First-principles data

SevenNet-l3i5 (machine-learned potential) predicts that L21 MnCo₂Sn (-1.5% uniaxial strain along [110]) has an atomic volume of 13.4 Å³ per atom. In experiments on unstrained MnCo2Sn (Fm-3m), the volume is 13.57 Å³/atom (diffraction). BEEF-vdW predicts that Sc₂N (I4₁/amd, #141) has an atomic volume of 16.1 Å³ per atom. r²SCAN predicts that Ta2Nb2Pt (Cm) has an atomic volume of 17.4 Å³ per atom. GGA-PBEsol gives Al₃AsSb₂ (P6₃mc, #186) an atomic volume of 27.0 Å³ per atom. r²SCAN-L gives InPtAl₅ (P4/mmm, #123) an atomic volume of 18.0 Å³ per atom. r²SCAN predicts that Rb₂AuLiSe₂ (C2/m, #12) has an atomic volume of 34.9 Å³ per atom. GGA-PBEsol gives PdSn₂ (Fm3̄m, #225) (-3% uniaxial strain along [001]) an atomic volume of 22.2 Å³ per atom. Experimentally, unstrained PdSn2 (I41/acd) has a volume of 21.37 Å³/atom (diffraction). LDA gives CaPbTe₂ (Cmmm, #65) an atomic volume of 31.3 Å³ per atom. MS0 predicts that Zr2SiN (R-3m) has an atomic volume of 15.6 Å³ per atom. GGA-PBEsol gives B1 lanthanum monoselenide an atomic volume of 27.3 Å³ per atom. Experiment gives LaSe (Fm-3m) a volume of 27.65 Å³/atom (diffraction). r²SCAN+D3(BJ) gives La₂S₂BrI (Pmm2, #25) (remark: doubtful: it relaxed to a cell whose proportions differ from the given one's by over 8%) an atomic volume of 34.9 Å³ per atom. HSE predicts that MgZn₄Se₅ (I4̄m2, #119) has an atomic volume of 23.8 Å³ per atom. MACE-MPA-0 (machine-learned potential) gives α-tungsten(VI) oxide (P4/ncc, #130) (+2% biaxial strain in the (001) plane) an atomic volume of 14.8 Å³ per atom. In the lab, unstrained WO3 (P4/ncc) shows a volume of 13.74 Å³/atom (diffraction). LDA predicts that B2 CaPd has an atomic volume of 19.8 Å³ per atom. HSE12s predicts that LaGa₂Al₂ (Fmmm, #69) has an atomic volume of 20.5 Å³ per atom. r²SCAN predicts that K3H2F (Immm) (at 1.5 GPa) has an atomic volume of 19.6 Å³ per atom. optB88-vdW predicts that HfPtS₄ (P3̄m1, #164) (-2% biaxial strain in the (0001) plane) has an atomic volume of 20.4 Å³ per atom. GAM gives Ti₂Ag (I4/mmm, #139) (+2% uniaxial strain along [100]) an atomic volume of 17.9 Å³ per atom. GGA-PBEsol predicts that Nb₂V₂C₃ (R3m, #160) has an atomic volume of 10.9 Å³ per atom. LDA gives Hf₃Se₂ (I4/mmm, #139) (+1.5% uniaxial strain along [110]) an atomic volume of 20.1 Å³ per atom. r²SCAN+D4 gives AuLaO₂ (P6₃/mmc, #194) an atomic volume of 15.8 Å³ per atom. LDA predicts that Mg₅SSe₄ (Immm, #71) has an atomic volume of 19.4 Å³ per atom. MACE-MPA-0 (machine-learned potential) gives MgSc₂InN (P4/mmm, #123) an atomic volume of 17.4 Å³ per atom. MS-PBEl gives antiperovskite La₃InO (Pm3̄m, #221) (at 0.5 GPa) an atomic volume of 25.9 Å³ per atom.